Si4C3Ge (#121), under an applied pressure of 2.5 GPa by PET-OMAD-S (machine-learned potential) => volume 12.3 Å³ per atom
sylvanite AgAuTe4 by r2SCAN meta-GGA => volume 29.4 Å³ per atom [experiment: volume = 27.76 Å³/atom (diffraction)]
CrZnF6 (#148), uniaxially strained by +2.4% along [0001] by GAM => volume 13.0 Å³ per atom
SnCoMn2 (#216), -2% isotropic strain within the (111) plane by MACE-MPA-0 (machine-learned potential) => volume 13.4 Å³ per atom
InGa5P6 (R3) by GFN1-xTB (tight binding) => volume 22.9 Å³ per atom
Zr4CN3 (#166) by DFT-LDA => volume 11.8 Å³ per atom
CoFeGe4 (#65) by HSE06 hybrid DFT (remark: doubtful) => volume 16.8 Å³ per atom
InZr2 (#194) by GAM => volume 22.9 Å³ per atom
Ag7Ni (#225) by OFR2 => volume 16.0 Å³ per atom
ZrMg (#129) by r2SCAN meta-GGA => volume 23.0 Å³ per atom
chalcopyrite magnesium germanium diphosphide, -1% isotropic strain within the (100) plane by SevenNet-0 (machine-learned potential) => volume 22.4 Å³ per atom
Al2Co3V (#123) by r2SCAN meta-GGA => volume 11.6 Å³ per atom